| Crystal | Symmetry | Case | Functional | Remark | Result | measured |
|---|---|---|---|---|---|---|
| calcium zirconium titanium oxide Ca2ZrTiO6 | I4/m | - | r²SCANh | - | theoretical band gap 4.30 eV | - |
| Zn2Hg2S3Se | P3m1 | In dopant on a Zn site (site 1 of 4), substituted fraction x = 1/12 | DFT (PBE) | - | substitution energy 0.75 eV | - |
| thallium chloride TlCl | Fm-3m | (0 0 1) surface, film 13.1 angstroms in thickness | DFT (PBE) | - | electron affinity 2.51 eV | - |
| Ti4CN | I-4m2 | (1 0 0) surface, film 6.2 angstroms in thickness | DFT (LDA) | - | surface energy 2.26 J/m2 | - |
| In3GaTe4 | Pm | - | HSE06@PBE | - | theoretical smallest direct gap 0.791 eV | - |
| hafnium tungsten titanium silicide HfW2TiSi4 | Pm | As dopant on a Si site (site 1 of 8), substituted fraction x = 1/16 | SevenNet-0 (machine-learned potential) | - | substitution energy 0.22 eV | - |
| Zr2BC | R-3m | (10-10) surface, film 3.9 angstroms in thickness | DFT (PBE) | - | work function 3.51 eV | - |
| GeSiO4 | C222_1 | - | DFT (PBE) | - | lattice constant a 7.164 Å; lattice constant b 7.169 Å; lattice constant c 7.110 Å; density 2.996 g/cm³; mean distance to the nearest neighbour 1.667 Å; shortest distance between two atoms 1.645 Å | - |
| Li2Si | R-3m | neutral Li interstitial, 24-atom cell | DFT (PBE) | - | density of states within about 0.4 eV of the Fermi level 0.203 states/eV per atom | - |
| intermetallic Cu2Al3 | P-3m1 | (0001) surface, film 5.1 angstroms in thickness | DFT (PBE) | - | theoretical band gap 0.00 eV | - |
| LaB12Pb | P4/mmm | neutral B vacancy (site 2 of 3), pure-element reservoirs, 28-atom supercell | MACE-MPA-0 (machine-learned potential) | - | defect formation energy 2.59 eV | - |
| In2BrI | Amm2 | two-dimensional structure, 3-layer | DFT (LDA) | - | hole mass (harmonic mean over directions) 0.161 m_e | - |
| In4Ga4Sb3AsBi4 | R3m | - | PBE+D3 | doubtful: it includes the strain energy of another functional's geometry | energy of formation 0.00 eV/atom | - |
| niobium sulfide NbS2 | P6_3/mmc | two-dimensional structure, 1-layer slab | PET-OMat-S (machine-learned potential) | doubtful: it includes the strain energy of another functional's geometry | energy of formation -1.02 eV/atom | - |
| MgBe2As2 | P-3m1 | (11-20) surface, 11.3 Å film | DFT (r2SCAN) | - | surface energy 0.77 J/m2 | - |
| PbGe | P3m1 | Bi substituting for Pb (site 1 of 3), 1 in 12 | optB88-vdW | doubtful: it includes the strain energy of another functional's geometry | substitution energy 0.36 eV | - |
| hafnium titanium nitride HfTi2N3 | P2/m | neutral Ti vacancy (site 1 of 3), pure-element reservoirs, 24-atom supercell | DFT (PBEsol) | doubtful: it includes the strain energy of another functional's geometry | defect formation energy 3.06 eV | - |
| Hf2GaSb3 | P-4m2 | Pb substituting for Ga, 1 in 4 | DFT (PBEsol) | - | density of states within about 0.4 eV of the Fermi level 0.364 states/eV per atom | - |
| In6P5As | Cm | (010) surface, 18.8 Å film | DFT (PBE) | - | electron affinity 4.32 eV | - |
| InGaAs2 | Cm | - | DFT (LDA) | - | volume 24.9 Å³/atom | - |
| molysite (FeCl3) | - | two-dimensional structure, 2-layer | DFT (LDA) | not the ground state | electron affinity 6.89 eV | - |
| sodium lithium oxide NaLiO4 | P2/m | (1 1 0) surface, film 7.6 angstroms in thickness | PBE+D3(BJ) | - | density of states within about 0.2 eV of the Fermi level 0.970 states/eV per atom | - |
| Si2CGe | R3m | - | DFT (PBEsol) | doubtful | lattice constant a 3.341 Å; lattice constant c 18.17 Å | - |
| zinc-blende GaN | - | - | DFT (PBE) | - | lattice constant a 4.549 Å; density 5.907 g/cm³; mean distance to the nearest neighbour 1.970 Å; mean distance from Ga to its 4 nearest neighbours 1.970 Å | a = 4.54 Å (zincblende, transmission electron microscopy), density 6.095 g/cm³ (zincblende) |
| tungsten molybdenum nitride WMoN2 | Imm2 | (1 0 0) surface, film 5.7 angstroms in thickness | MACE-MPA-0 (machine-learned potential) | - | surface energy 2.04 J/m2 | - |
| tungsten vanadium oxide WVO4 | Cmmm | - | DFT (PBE) | - | lattice constant a 6.641 Å; lattice constant b 6.848 Å; lattice constant c 2.857 Å; density 7.638 g/cm³; mean distance to the nearest neighbour 1.965 Å; shortest distance between two atoms 1.943 Å | - |
| niobium aluminum telluride Nb4AlTe8 | F-43m | (0 0 1) surface, film 11.2 angstroms in thickness | DFT (PBE) | - | surface energy 0.26 J/m2 | - |
| SnTiZr2N4Cl4 | Fmm2 | two-dimensional structure, 1-layer slab | r²SCAN+D3(BJ) | - | energy of formation -1.53 eV/atom | - |
| ilmenite-type TiCdO3 | - | - | DFT (LDA) | - | volume 11.5 Å³/atom | volume 11.85 Å³/atom (diffraction) |
| cadmium selenide CdSe | - | (10-10)-oriented film, ~15 Å thick | PBE+D3(BJ) | - | ionization energy 5.67 eV | - |
| Sn4S5Se3 | Pm | two-dimensional structure, 2-layer | PBE+D3(BJ) | doubtful | ionization energy 6.05 eV | - |
| zinc-blende InP | F-43m | (110) surface, 16.9 Å film | HSE06@PBE | - | ionization energy 5.55 eV | ionisation energy 5.69 eV ((110) face, photothreshold) |